Calculated properties

formula, space group, observed, functional, volume [Å³ per atom]
La2Ni2Ga3Al, #65, -, GGA-PBE, 20
YIn3Al4O12, #146, -, MACE-MPA-0 (machine-learned potential), 11
ordered Sn0.5Ge0.5O2, #14, -, GGA-PBE, 11
CoPtNi2Si4, Pm, -, GGA-PBEsol, 13
Na3AuO, #221, -, GGA-PBE, 20
MnP-type NiSi, Pnma, volume 12.09 Å³/atom (diffraction), PET-OMat-S (machine-learned potential), 12
Ta9FeCoS6, #174, -, SevenNet-l3i5 (machine-learned potential), 18
hcp Re, -, volume 14.71 Å³/atom (diffraction), PET-MAD-S 1.6 (machine-learned potential), 15
HfO2, #61, volume 11.04 Å³/atom (diffraction), SevenNet-l3i5+D3(BJ) (machine-learned potential), 12
CeZr3O8, #221, -, SevenNet-l3i5 (machine-learned potential), 12
ScInN2, P4/mmm, -, WC, 12
orthorhombic Cu2GeSe3, -, "Cu2GeSe3 (Cc): volume 21.48 Å³/atom (293 K, diffraction)", GGA-PBE, 22
D019 WIr3, #194, volume 14.35 Å³/atom (diffraction), MACE-MPA-0 (machine-learned potential), 15
Sr4Al6O13, I-43m, -, rigid-ion Morse (force field), 16
Fe2CoNi2, #44, -, GGA-PBE, 11
Pb2HfTiO6, P4/mmm, -, GGA-PBEsol, 13
MgSiN2, #166, -, SevenNet-l3i5 (machine-learned potential), 9
YScInN3, #107, -, PET-OMat-S (machine-learned potential), 13
CoPtGe2, #31, -, GGA-PBE, 15
CoPt2Al2, #44, -, PET-OMat-S (machine-learned potential), 14
Al3In5Ga2As4Sb6, #6, -, PET-MAD-S 1.6 (machine-learned potential), 29
BiSb5Te9, #8, -, r2SCAN+D3(BJ), 33
B2 MgSc, Pm-3m, -, SevenNet-0 (machine-learned potential), 23
ordered W0.875Mo0.125, #115, -, GGA-PBE, 16